First-principles data

monoclinic Au₂Ag₃Pd₃In₂ (Pm) was studied in PW91, where its theoretical band-gap energy equals 0.00 eV.
The (11-20) surface of PbSiGe2 (R3m) (8.3 Å film) was studied in PBE+D3(BJ), where its electron work function equals 4.45 eV.
trigonal TiMoN (P3m1) was studied in PET-OMat-S (machine-learned potential), where its cell volume per atom equals 12.3 A^3/atom.
Within SevenNet-0 (machine-learned potential), the (11-20) surface of MgCdZnO3 (P3m1) (6.3 Å film) is found to have a surface energy σ of 1.15 J m⁻².
monoclinic W₂MoGe₂Si₄ (C2/m) was studied in DFT (PBEsol), where its E_f equals -0.35 eV atom⁻¹.
Within DFT (PBEsol), rhombohedral Sn₄S₅Te₃ (R3m) is found to have an electronic DOS in a window of about ±0.4 eV centered on the Fermi energy of 0.265 states/eV per atom.
monoclinic Bi₂Sb₂S₃Te₃(010) (Cm) (film thickness 4.1 Å) was studied in HSE06@PBE, where its theoretical min. direct gap equals 2.095 eV.
Within DFT-LDA, hexagonal ScRuGe(101̄0) (P6̄2m) (film thickness 5.9 Å) is found to have a surface energy σ of 2.35 J m⁻².
Pt substituting for Ni in NiCu (P-6m2) (1 in 18) was studied in DFT (PBE), where its unit-cell edge length a equals 2.520 Å, its c lattice constant equals 4.188 Å, its average distance from the dopant site to its 12 nearest neighbors equals 2.577 Å and its lattice volume change on a per-atom basis equals 1.402 %.
zinc-blende CdTe(110) (F4̄3m) (film thickness 11.7 Å) was studied in DFT (PBE), where its ionization potential (IP) equals 5.27 eV. As measured, it has an ionisation energy of 5.78 eV ((110) face).
P incorporated on the Te sublattice (P_Te) (site 2 of 2) in trigonal Cd₆SSe₃Te₂ (P3m1) (on 1 of 6 sublattice sites) was studied in r2SCAN meta-GGA, where its unit-cell edge length a equals 4.364 Å, its c lattice constant equals 21.61 Å, its average distance from the dopant site to its 4 nearest neighbors equals 2.496 Å and its lattice volume change on a per-atom basis equals -2.114 %.
Within r2SCAN meta-GGA, monoclinic Co₂NiSi₆ (C2/m) is found to have an electronic DOS in a window of about ±0.4 eV centered on the Fermi energy of 0.215 states/eV per atom.